{"compound": "SrAg2S2", "space_group": "I4/mmm", "method": "WC", "ΔEf [eV per atom]": -0.8}
{"compound": "β-MgAgSb", "system": "+2.25% biaxial strain in the (100) plane, other dimensions held", "method": "optB88-vdW", "electronic density of states near the Fermi level (within about 0.2 eV) [states/eV per atom]": 0.163, "E_strained − E_unstrained [meV per atom]": 8.720, "average in-plane stress (tensile positive) [GPa]": 2.632}
{"compound": "SrMgAg2Zn2", "space_group": "P-3m1", "method": "DFT-PBEsol", "bulk modulus [GPa]": 54}
{"compound": "NbZn2", "space_group": "P6/mmm", "method": "DFT-HSE06", "electronic density of states near the Fermi level (within about 0.2 eV) [states/eV per atom]": 0.255, "average vF [10⁵ m/s]": 5.271, "Voigt–Reuss–Hill shear modulus [GPa]": 101.9, "Young's modulus E in the Hill approximation [GPa]": 246.5, "single-crystal elastic constant C11 [GPa]": 266.7, "single-crystal elastic constant C12 [GPa]": 73.05}
{"compound": "Cs2SrZn2Se3S", "space_group": "Cm", "method": "DFT-r2SCAN", "remark": "without LO-TO splitting", "ω_max(Γ) [cm⁻¹]": 251}
{"compound": "rock-salt AgCl", "system": "+1.6% uniaxial strain along [111], other dimensions held", "method": "mTASK", "calculated bandgap [eV]": 2.7, "lab value": "unstrained AgCl (rock-salt, Fm-3m): band gap 3.2 eV (300 K, indirect)"}
{"compound": "Y2BiO2", "space_group": "I4/mmm", "system": "+1.5% uniaxial strain along [100]", "method": "r2SCAN+SOC", "mean atomic volume [Å3/atom]": 20}
{"compound": "BaSrLaRuO6", "space_group": "R3", "system": "+1.5% uniaxial strain along [11-20]", "method": "MACE-MPA-0 (machine-learned potential)", "remark": "not the ground state", "mean atomic volume [Å3/atom]": 16}
{"compound": "MgTe", "space_group": "R3m", "system": "+1% biaxial strain in the (0001) plane", "method": "PET-OMat-S (machine-learned potential)", "mean atomic volume [Å3/atom]": 35, "lab value": "unstrained MgTe (P63mc): volume 33.00 Å³/atom (diffraction)"}
{"compound": "Nb2RuMo4", "space_group": "R3m", "method": "SevenNet-l3i5 (machine-learned potential)", "Voigt–Reuss–Hill shear modulus [GPa]": 53.18, "Young's modulus E in the Hill approximation [GPa]": 148.0, "single-crystal elastic constant C11 [GPa]": 304.9, "single-crystal elastic constant C12 [GPa]": 191.7, "single-crystal elastic constant C13 [GPa]": 182.1, "single-crystal elastic constant C33 [GPa]": 318.1}
{"compound": "Ti3Mo2", "space_group": "R-3m", "system": "+2% biaxial strain in the (0001) plane", "method": "HISS", "calculated bandgap [eV]": 0.0}
{"compound": "BaPdPt2O6", "space_group": "Cmmm", "method": "DFT-r2SCAN", "lowest optical-branch frequency at the BZ center (negative for an imaginary mode) [cm⁻¹]": 70.76}
{"compound": "rhombohedral KNbO3", "space_group": "R3m", "system": "+1.5% uniaxial strain along [11-20]", "method": "DFT-r2SCAN", "mean atomic volume [Å3/atom]": 13, "lab value": "unstrained KNbO3 (P4mm): volume 12.98 Å³/atom (diffraction)"}
{"compound": "KOsF6", "space_group": "R-3m", "method": "DFT-PBEsol", "Voigt–Reuss–Hill shear modulus [GPa]": 5.37, "Young's modulus E in the Hill approximation [GPa]": 14.49, "single-crystal elastic constant C11 [GPa]": 24.69, "single-crystal elastic constant C12 [GPa]": 16.97, "single-crystal elastic constant C13 [GPa]": 8.27, "single-crystal elastic constant C33 [GPa]": 27.34}
{"compound": "Be6S5O", "space_group": "P31m", "system": "+1.6% biaxial strain in the (0001) plane, other dimensions held", "method": "DFT-HSE06", "calculated bandgap [eV]": 4.5}
{"compound": "Cu2Ga2SeSTe2", "space_group": "C2", "method": "DFT-r2SCAN", "hole eff. mass (directional harmonic avg.) [m_0]": 0.232, "highest phonon frequency at q = 0 for the cell used in the calculation [cm⁻¹]": 301.0, "energy of mixing ΔE_mix (reference states: CuGaSTe and CuGaSeTe, both in space group I212121) [meV per atom]": -1.691}
{"compound": "FeTl3", "space_group": "P42/mnm", "method": "PBEsol+SOC", "electronic density of states near the Fermi level (within about 0.4 eV) [states/eV per atom]": 0.612, "max. atomic spin moment ms [Bohr magnetons]": 2.515, "largest orbital moment magnitude on any atom [Bohr magnetons]": 0.125}
{"compound": "Ca3SrO4", "space_group": "Cmmm", "method": "optPBE-vdW", "hole eff. mass (directional harmonic avg.) [m_0]": 0.877}
{"compound": "Mg2BeHgS4", "space_group": "R3m", "method": "DFT-r2SCAN", "lowest optical-branch frequency at the BZ center (negative for an imaginary mode) [cm⁻¹]": 16.18}
{"compound": "Au2PdInSb", "space_group": "P3m1", "method": "DFT-r2SCAN", "ΔEf [eV per atom]": -0.1}
{"compound": "MgV2O6", "space_group": "C2/m", "method": "DFT-HSE06", "calculated bandgap [eV]": 4.3}
{"compound": "CsVOBrCl3", "space_group": "P1", "system": "+1% biaxial strain in the (100) plane", "method": "OFR2", "E_strained − E_unstrained [meV per atom]": 0.168, "average in-plane stress (tensile positive) [GPa]": 0.160}
{"compound": "Y2N", "space_group": "I41/amd", "method": "PET-OMat-S (machine-learned potential)", "ΔEf [eV per atom]": -1.1}
{"compound": "Bi3InS6", "space_group": "R3m", "system": "+4.5% biaxial strain in the (0001) plane, other dimensions held", "method": "PET-MAD-S 1.6+D3(BJ) (machine-learned potential)", "E_strained − E_unstrained [meV per atom]": 36.53, "average in-plane stress (tensile positive) [GPa]": 4.840}